DFT results

Calculations on Br$_{2}$Pb [#62] with rev-vdW-DF2 yield a volume of 36 Å³/atom.

Calculations on cubic BaO$_{3}$Zr with PET-OMAD-S (machine-learned potential) yield a volume of 15 Å³/atom. Measurements on BaO3Zr (Pm-3m) find a volume of 14.73 Å³/atom (diffraction).

With PBE+D3(BJ), we obtain for ordered MoSSe$_{0.5}$Te$_{0.5}$ [#156] (ε_[0001] = +1%, uniaxial) a volume of 20 Å³/atom.

Calculations on Co$_{2}$Ir [#140] with PBE yield a volume of 14 Å³/atom.